1. MoS8W (#1): r2SCAN+rVV10 static k value 8
2. AlAsSZn (#160): r²SCAN κ_lat along the a axis at 300 K from the phonon Boltzmann equation in r2SCAN 17.56 W/(m K), b-axis κl at T = 300 K obtained by solving the BTE with the r²SCAN functional 17.56 W/(m K), c-axis lattice thermal conductivity at 300 K from the Boltzmann transport equation with r2SCAN 17.53 W/(m K), MFP below which phonons contribute 50% of κ_lat at 300 K (r²SCAN, BTE) 181.3 nm, r2SCAN-BTE orientationally averaged lattice thermal conductivity at 300 K in the isotopically pure limit 18.10 W/(m K), four-phonon scattering fraction for heat-carrying modes at 300 K from the Boltzmann transport equation with r2SCAN 11.5 %
3. Al3Fe5 (#229), (100) face: r²SCAN E_surf 2.0 J/m2
4. tetragonal TlInTe2 (I4/mcm), temperature: 300: GGA-PBEsol lattice thermal conductivity along the most conductive direction at 300 K from the Boltzmann transport equation with PBEsol 0.83 W/(m K), directionally averaged isotopically pure lattice thermal conductivity κ_lat at 300 K from the Boltzmann transport equation with the PBEsol functional 0.46 W/(m K), relative contribution of four-phonon processes to the scattering of heat-carrying modes at 300 K, from the Boltzmann transport equation with the PBEsol functional 28.9 %, MFP above which phonons contribute half of κL at 300 K from the Boltzmann transport equation with PBEsol 3.5 nm, lattice thermal conductivity along the a axis at 300 K from the Boltzmann transport equation with the PBEsol functional 0.26 W/(m K), κph,b (300 K, PBEsol BTE) 0.26 W/(m K) [measured: thermal conductivity = 0.5 W/(m K) (TlSe type)]
5. Fe2GaLiO8Rh2 (#19): r2SCAN+U (remark: without scattering by spins) lattice thermal conductivity along the a axis at 300 K from the Boltzmann transport equation with r2SCAN+U 18.22 W/(m K), r2SCAN+U phonon thermal conductivity in the b direction at 300 K from the Boltzmann transport equation 17.87 W/(m K), c-axis lattice thermal conductivity at 300 K from the Boltzmann transport equation with r2SCAN+U 19.58 W/(m K), largest principal value of the r2SCAN+U BTE lattice thermal conductivity tensor at 300 K 19.58 W/(m K), directionally averaged isotopically pure lattice thermal conductivity κ_lat at 300 K from the Boltzmann transport equation with r²SCAN+U 18.62 W/(m K)
6. CsHf6O13Rb (#8), (010) face: r²SCAN E_surf 0.9 J/m2
7. calcite-type GaBO3 (R-3c), temperature: 300, grain: 20: GGA-PBEsol lattice thermal conductivity κl parallel to c at T = 300 K from Boltzmann transport calculations with the PBEsol functional 16.48 W/(m K)
8. O5SrTi2 (#5): r²SCAN magnetization M 0.0 μB/atom
9. AuGaO2 (#166), temperature: 300: r²SCAN r2SCAN-BTE phonon thermal conductivity at 300 K, maximised over all directions 27.69 W/(m K), r2SCAN-BTE orientationally averaged lattice thermal conductivity at 300 K in the isotopically pure limit 22.73 W/(m K), four-phonon scattering fraction for heat-carrying modes at 300 K from the Boltzmann transport equation with r2SCAN 14.0 %, MFP below which phonons contribute 50% of κ_lat at 300 K (r²SCAN, BTE) 58.4 nm, κ_lat along the a axis at 300 K from the phonon Boltzmann equation in r2SCAN 20.07 W/(m K), b-axis κl at T = 300 K obtained by solving the BTE with the r²SCAN functional 20.07 W/(m K)
10. YTiTaO6 (yttrium titanium tantalate) (#33): r²SCAN density 6.52 g cm⁻³, decomposition energy ΔEd (compound minus competing phases) -10 meV per atom
11. Ru2Ta3 (#65): r²SCAN shear modulus 85 GPa, elastic modulus (E) 229 GPa
12. CaFe2O4-type BaDy2O4, temperature: 300: r²SCAN c-axis lattice thermal conductivity at 300 K from the Boltzmann transport equation with r2SCAN 3.76 W/(m K)
13. Cs4NiPdSbP3 (Imm2): DD-RSH-CAM with spin-orbit coupling computed band gap 1.5 eV
14. Si5As6H2 (I-43m): evGW0 computed band gap 2.5 eV
15. AgAuClI (#9): HSEsol computed Eg^dir 3.55 eV, bandgap calculated with spin–orbit coupling (SOC) 2.93 eV, density 6.25 g cm⁻³, decomposition energy ΔEd (compound minus competing phases) 45 meV per atom
16. Al2GeO5 (C2/c), temperature: 300, mass of: Ge, mass: 27.0: Boltzmann equation in r2SCAN, with Ge's mass set to 27 r2SCAN Boltzmann-transport lattice thermal conductivity κ_lat at 300 K, averaged over x, y and z, with the mass of one element artificially changed 19.29 W/(m K), lattice thermal conductivity along the most conductive direction at 300 K (BTE, r2SCAN, atomic mass of one element changed) 21.14 W/(m K), r2SCAN BTE phonon thermal conductivity κph in the direction of poorest heat conduction at 300 K, with one element assigned a different mass 17.38 W/(m K), lattice thermal conductivity anisotropy κ_max/κ_min at 300 K with one element's mass changed (BTE, r2SCAN) 1.22, direction-averaged κL at 300 K without isotope scattering (r2SCAN phonon BTE, modified atomic mass for one element) 19.38 W/(m K), average frequency-normalised phonon broadening at 300 K from Boltzmann transport in r2SCAN with a modified mass for one element 0.95 %
17. Ba4Zr3TiO12 (I4mm): r2SCANh optical permittivity ε_opt 4.52, frequency of the lowest-lying optic mode at the zone centre -58 cm^-1, top of the phonon spectrum at Γ with the LO–TO correction applied 804 cm^-1
18. Al3CoCu (#156), spin-orbit: if heavy: phonons alone in r2SCAN, at 300 K ρph(300 K) 6.64 uOhm cm, r2SCAN electron mean free path at 300 K, including any spin-orbit correction 25.4 nm
19. K4Pr2S4Se3 (#3): HSE (remark: 4f levels left out) computed Eg^dir 1.93 eV, bandgap calculated with spin–orbit coupling (SOC) 1.64 eV
20. As4Ta (#15): r2SCAN+rVV10 magnetization M 0.0 μB/atom
21. AgSbS2 (silver antimony sulfide) (#15), temperature: 300: Boltzmann equation in PET-MAD, on a structure that the potential relaxed and DFT didn't relative coherence contribution to the lattice thermal conductivity at 300 K (BTE, machine-learned potential) 26.00 %, four-phonon scattering rate normalized to the total rate for heat-carrying phonons at 300 K (BTE with MLP force constants) 19.0 %, Λ at κ_cum/κL = 0.5 (MLP-based phonon BTE, 300 K) 13.2 nm, κph(300 K) along a from Boltzmann transport with a machine-learned force field 0.70 W/(m K), lattice thermal conductivity κb at 300 K from BTE calculations with an ML potential 0.60 W/(m K), MLIP-based BTE lattice thermal conductivity along c at 300 K 0.64 W/(m K) [measured: AgSbS2 (alloy, Fm-3m): thermal conductivity = 0.4 W/(m K) (300 K)]
22. CaF18NOP3 (#1): r2SCAN+rVV10 E_form -2.8 eV atom⁻¹
23. GaAl2P3 (Cc): r²SCAN magnetization M 0.0 μB/atom
24. RuSiW (#62), (111) face: r²SCAN E_surf 2.5 J/m2